Simulation summary

1. beta-TaNO in No. 14: PBE a 5.010 angstrom, cell parameter along the b axis 5.068 angstrom, c lattice constant 5.224 angstrom, ρ 10.72 g/cc, average distance from each atom to its closest neighbor 2.039 angstrom, conventional unit cell angle β 99.78 degrees [experiment: a = 4.967, b = 5.035, c = 5.183 Å (baddeleyite (monoclinic), 300 K, powder XRD, on the paper's own axes)]
2. ordered AlP0.75As0.25 in No. 160: PBE+D3 hole effective mass mh* harmonically averaged over directions 0.339 m_0
3. Ge2SiN4 in No. 6, Al_Ge center (site 2 of 4), 1 out of 8: r²SCAN+rVV10 (remark: doubtful: it includes the strain energy of another functional's geometry) ΔE_sub -1.3 eV
4. In2ICl, sheet: HSE06 VBM depth below vacuum 5.2 eV
5. Al3Ga2InP6 in No. 8: PET-OMat-S+D3(BJ) (machine-learned potential) E_form -0.4 eV/atom
6. SrBaH3NO6 in No. 174: MACE-MPA-0 (machine-learned potential) (remark: doubtful: the cell and its end members may not have kept one structure) E_mix (ref. Ba2H3NO6 and Sr2H3NO6, both P-62m) 3.273 meV/atom
7. KAlTe2 in I4/mcm, (101) surface, 10.7 Å film: PBE+D3 (remark: doubtful: it includes the strain energy of another functional's geometry) surface energy γ 0.5 J m⁻²
8. gallium(II) selenide (GaSe), neutral V_Se center in a sheet, in the gallium-rich limit, using a cell of 36 atoms: r2SCAN formation energy 1.8 eV
9. ordered Y2Mg0.5Zn0.5S4 in No. 216, P_S center (next to 1 Zn), x_P = 12.5%: WC net magnetic moment of the simulation cell (spin only) 0.914 μ_B, highest spin magnetic moment among all atomic sites 0.226 μ_B
10. AlBAs2 in No. 160: PBE a 3.715 angstrom, c lattice constant 18.72 angstrom, ρ 4.177 g/cc, average distance from each atom to its closest neighbor 2.196 angstrom, min. internuclear distance 2.084 angstrom
11. ZrV2 in I41/amd, Hf substituting for Zr, under -1.2% of biaxial strain in the (001) plane, 1 in 8: PET-OMat-S (machine-learned potential) ΔE_sub -0.1 eV
12. NbMoS4 in No. 187, neutral Mo_i center, 24-atom cell, chemical potentials of the pure elements: r2SCAN (remark: doubtful: it includes the strain energy of another functional's geometry) formation energy -0.2 eV
13. (110) CsCl-type SiRu surface in No. 221, 8.2 Å thick: r2SCAN surface energy γ 1.7 J m⁻²
14. ZrTiSi4 in F222, (110) surface, 8.6 Å film: PBE average DOS within approximately ±0.2 eV of the Fermi level 0.629 states/eV per atom
15. BiGaO3 in R3c, (11-20) surface, 5.5 Å film: PBEsol CBM depth below vacuum 2.7 eV
16. (100) SnSi2Ge3 surface in No. 31, 8.1 Å layer with hydrogen surface passivation: HSE06 CBM depth below vacuum 3.1 eV
17. ordered Sn0.5Ge0.5O in No. 129, neutral Sn_Ge center, 32-atom cell, chemical potentials of the pure elements: rev-vdW-DF2 formation energy -0.4 eV
18. ordered AlSe0.5S0.5, Sb_Se center in a sheet, 1 out of 9: PBE (remark: doubtful) net magnetic moment of the simulation cell (spin only) 1 μ_B
19. SnCdSi2O7 in No. 5: GW (G0W0@PBE) calculated bandgap energy 4.6 eV
20. titanium monoselenide (TiSe) in No. 194, (10-10) slab, 8.7 Å thick: LDA (remark: doubtful: it includes the strain energy of another functional's geometry) surface energy γ 1.2 J m⁻²
21. macedonite (lead titanium oxide): HSEsol calculated maximum bandgap in the neighbourhood of the Fermi energy 2.848 eV, calculated highest occupied to lowest unoccupied eigenvalue gap 2.848 eV
22. (110) ZnRu2Ge surface in No. 123, 8.4 Å thick: vdW-DF-cx average DOS within approximately ±0.2 eV of the Fermi level 1.238 states/eV per atom
23. CdI2-type cobalt dioxide, nanosheet, layer number N = 1: PBE+D3(BJ) cleavage energy 0.3 J m⁻²
24. Sc2SeTe2, nanosheet: HSE03 VBM depth below vacuum 5.6 eV